DFT results

compound; space group; method; remark; result; expt.
Rb₃Np₂S₇; Cmmm; r²SCAN+rVV10; -; "number of electrons in occupied 4p states per Rb atom 6.0; DOS-weighted average of E − EF over occupied Rb 4p states -10.53 eV; number of electrons in occupied 6d states per Np atom 2.8; number of electrons in occupied 5f states per Np atom 3.9; DOS-weighted average of E − EF over occupied Np 5f states -1.55 eV; number of electrons in occupied 3p states per S atom 4.5"; -
CaCoP; P4/nmm; r²SCAN+rVV10; -; "real part ε1 of the complex permittivity for 633 nm light 0.42; Im(ε) at 633 nm 12"; -
Ba₂LaSnS₅; Cmc2₁; r²SCAN+rVV10; -; "number of electrons in occupied 5p states per Ba atom 6.0; DOS-weighted average of E − EF over occupied Ba 5p states -13.76 eV; number of electrons in occupied 5d states per La atom 1.8; number of electrons in occupied 4f states per La atom 0.2; DOS-weighted average of E − EF over occupied La 4f states -2.73 eV; number of electrons in occupied 5s states per Sn atom 1.5"; -
RbNiPaSe3; Cmcm; r²SCAN+rVV10; -; "number of electrons in occupied 4p states per Rb atom 6.0; VBM-referenced center of mass of the occupied Rb 4p partial DOS -11.68 eV; number of electrons in occupied 3d states per Ni atom 8.9; VBM-referenced center of mass of the occupied Ni 3d partial DOS -1.18 eV; number of electrons in occupied 6d states per Pa atom 2.9; number of electrons in occupied 5f states per Pa atom 1.7"; -
U₄Ru₇Ge₆; Im3̄m; r²SCAN; -; "μ_0M_s 0.27 T; P(EF) 60 %"; -
wurtzite mercury(II) telluride; P6₃mc; r²SCAN+rVV10; -; "abs. cross section per particle volume (small sphere in water, 400–700 nm) 8.3 μm²/μm³; abs. cross section per particle volume (small sphere in water, 700–1350 nm) 2.2 μm²/μm³"; -
Ca₂NiCu₃Sn₄; P4̄m2; r²SCAN; -; "number of electrons in occupied 3d states per Ni atom 9.0; DOS-weighted average of E − EF over occupied Ni 3d states -1.65 eV; number of electrons in occupied 3d states per Cu atom 9.8; DOS-weighted average of E − EF over occupied Cu 3d states -3.42 eV; number of electrons in occupied 5s states per Sn atom 1.6; DOS-weighted average of E − EF over occupied Sn 5s states -7.61 eV"; -
Ta₆Fe₅Rh; Immm; r²SCAN; -; "density of states at the Fermi energy including spin-orbit interaction 0.63 per eV per atom; cohesive energy including spin-orbit coupling 6.23 eV/atom"; -
C₃N; Cmmm; r²SCAN+rVV10; -; "opaque-surface solar absorptance α_sol 81 %; visible transmittance T_vis at a film thickness of 10 nm 74 %; spectral width of the hyperbolic regime 0.00 eV; average interband dielectric loss factor ε″ over the 800–2500 nm band 5.4"; -
ordered KBr₀.₇₅Cl₀.₂₅; Pm3̄m; r²SCAN+rVV10; -; electron effective mass m* 0.40 m₀; -
K₂Co(SeO₃)₂; C2/m; r²SCAN+U; -; "first-order pressure coefficient of the electronic gap -3.6 meV/GPa; calculated hydrostatic deformation potential of the gap (dE_g/dlnV) 0.21 eV; calculated volume deformation potential of the minimum direct band gap 0.21 eV; d(log moment)/d(log volume) -0.01; bulk modulus (K) 58.1 GPa"; -
Na₃Sc₃TeSe₈; R3̄m; r²SCAN+rVV10; -; calculated SOC-corrected minimum direct gap 1.68 eV; -
LaPt4Ag; F-43m; r²SCAN; -; bulk modulus 170 GPa; -
La₂ScIn₂; Immm; r²SCAN; -; average volume per atom 31.6 A^3/atom; -
Mn₂O₃ (manganic oxide); Pbca; r²SCAN+U; -; μ_0M_s 1.76 T; -
Rh₂Ga₃; I4/mmm; r²SCAN; -; calculated Eg 0.00 eV; -
Au₆Sn₂Ge; C2/m; r²SCAN; -; "imaginary part of the interband dielectric function at 3 eV 9.4; imaginary part of the interband dielectric function at 5 eV 4.9"; -
WMo₂O₆; P4₂/mnm; r²SCAN+U; -; electron effective mass m* 1.00 m₀; -
cubic Laves phase LaRh₂; -; r²SCAN; -; average volume per atom 18.7 A^3/atom; volume 18.49 Å³/atom (diffraction)
Sc₂NiAs; Amm2; r²SCAN; -; "real part ε1 of the complex permittivity for 633 nm light 7.5; Im(ε) at 633 nm 19"; -
Sc₂Pd₂Al₃; C2/m; r²SCAN; metallic, and in good metals electrons carry most of the heat; "Pugh ratio (K/G) 2.18; speed of sound (longitudinal) 5.94 km s⁻¹; transverse speed of sound 3.17 km s⁻¹; mean sound speed 3.54 km s⁻¹; Debye temperature (ΘD) 406 K; minimum phonon thermal conductivity 1.0 W m⁻¹ K⁻¹"; -
LiInSeS; I2₁2₁2₁; r²SCAN shifted to the HSE06 gap; -; "lowest photon energy with direct absorption coefficient α_dir ≥ 1 μm⁻¹ 2.94 eV; calculated absorption threshold measured from the band-gap energy 0.03 eV; lowest photon energy with direct absorption coefficient α_dir ≥ 10 μm⁻¹ 3.62 eV; absorption coefficient at 589 nm from direct transitions 0.00 per μm; limiting efficiency of a 0.5-micrometre-thick solar cell based on the direct absorption spectrum 5.3 %"; -
C₈H₈N₂O₄S₂; P1̄; r²SCAN+SOC; -; "valence-band spin splitting 0.00 meV; spin-splitting coefficient αVB 0.00 eV Å; magnitude of the conduction-band spin splitting 0.00 meV; conduction-band spin-splitting constant α 0.00 eV Å"; -
KMnAsCl6; P312; r²SCAN+U+rVV10; -; mean atomic spin moment of manganese including its induced spin density 5 μ_B; -
PtSi (platinum monosilicide); R3̄m; r²SCAN; -; "number of electrons in occupied 5d states per Pt atom 8.9; DOS-weighted average of E − EF over occupied Pt 5d states -4.56 eV; number of electrons in occupied 3p states per Si atom 2.6; DOS-weighted average of E − EF over occupied Si 3p states -4.82 eV"; -
C₁₀H₈O₄; C2/c; r²SCAN+rVV10; -; "effective mass mn* for electrons 2° away from [101̄] 0.87 m₀; effective mass mn* for electrons 15° away from [101] 2.2 m₀; me* along b 13 m₀"; -
La₄Rh₃Pd; Pmm2; r²SCAN; -; bulk modulus 79 GPa; -
Sc4PbC2Bi; P-6m2; r²SCAN; -; "Sc 3d partial density of states at the Fermi level per eV per Sc atom 0.67; Pb 6s partial density of states at the Fermi level per eV per Pb atom 0.026; Pb 6p partial density of states at the Fermi level per eV per Pb atom 0.31; C 2p partial density of states at the Fermi level per eV per C atom 0.019; Bi 6s partial density of states at the Fermi level per eV per Bi atom 0.012; Bi 6p partial density of states at the Fermi level per eV per Bi atom 0.24"; -
Pr₂SbO₅F; P2₁/c; r²SCAN; 4f levels left out; calculated Eg 4.56 eV; -
MgTi₂Sn; P4/mmm; r²SCAN; -; ΔHf -0.21 eV/atom; -
Li₂TeO₄ (lithium tellurate); P4₁22; r²SCAN; -; "hole effective mass in the ab plane 6.2 m₀; hole eff. mass (c direction) 27 m₀"; -
ordered CuGeAs₀.₅P₁.₅; C2; r²SCAN; -; "G-modulus 25.6 GPa; Young's modulus 70.1 GPa; Poisson ratio (ν) 0.37; density ρ 4.76 g/cc; bulk modulus (K) 87.1 GPa; universal anisotropy index (5G_V/GR + KV/KR − 6) 1.6"; -